DFT results

- Pt2SSe (space group P-4m2): CAM-B3LYP computed largest energy gap near the Fermi level 4.058 eV, computed energy gap between occupied and unoccupied states 4.058 eV
- intermetallic SrMg2In6 (space group Immm, #71): DFT (PBEsol) Debye temperature ΘD from the average sound velocity 182.1 K
- Zr2InAl (space group I-4m2): DFT-LDA (remark: doubtful: it includes the strain energy of another functional's geometry) formation enthalpy -0.37 eV/atom
- indium(III) arsenide (space group P4_2/mnm, #136), neutral native indium interstitial (In_i), 32-atom cell, In-rich growth conditions: PET-OMAD-S (machine-learned potential) ΔEf 1.07 eV
- RbCl3 (rubidium chloride) (space group P-1, #2), (100) face, slab thickness = 11.0 Å: DFT-LDA computed direct band gap 2.201 eV
- intermetallic ZrCu3 (space group P6_3/mmc, #194), (0001) face, slab thickness = 8.4 Å: GAM density of states within about 0.2 eV of the Fermi energy 0.863 states/eV per atom
- intermetallic Hf2TiRh3 (space group P4/mmm, #123), (101) face, slab thickness = 8.8 Å: DFT (PBEsol) density of states within about 0.2 eV of the Fermi energy 0.909 states/eV per atom
- Ti4Co7Ge6 (space group Im-3m), Al substituting for Co (6-fold site), 1 in 14: HSE06 hybrid DFT density of states within about 0.4 eV of the Fermi energy 0.495 states/eV per atom
- Sc2InGaO6 (scandium indium gallium oxide) (space group R-3, #148): AM05 (remark: doubtful: it includes the strain energy of another functional's geometry) energy relative to the composition-weighted average of ScInO3 and ScGaO3 in their R-3 forms 1.349 meV/atom
- TiMo3Se2Te6 (space group P3m1, #156), neutral vacancy on the molybdenum sublattice (VMo) (site 3 of 3), cell size N_atoms = 36: r2SCAN+rVV10 density of states within about 0.4 eV of the Fermi energy 0.436 states/eV per atom
- intermetallic SrZn2 (space group P6_3/mmc, #194): DFT (PBEsol) V/N 21.4 Å³ per atom [measured: SrZn2 (Imma): volume = 24.28 Å³/atom (diffraction)]
- Ti5Al2C3 (titanium aluminum carbide) (space group R-3m, #166), aluminum-site palladium (PdAl), 1-in-8 replacement: rev-vdW-DF2 (remark: doubtful: it includes the strain energy of another functional's geometry) substitutional energy 0.40 eV
- SrCaGe (strontium calcium germanide) (space group P4/nmm, #129), (100) face, slab thickness = 22.0 Å: PBEsol+D3(BJ) ionization potential 2.86 eV
- Ta5MoN6 (space group P31m): HISS density of states within about 0.4 eV of the Fermi energy 0.196 states/eV per atom
- intermetallic YbPdPb (space group P-62m, #189): BEEF-vdW density of states within about 0.2 eV of the Fermi energy 0.450 states/eV per atom
- orthorhombic lanthanum yttrium oxide: DFT (PBEsol) V/N 14.9 Å³ per atom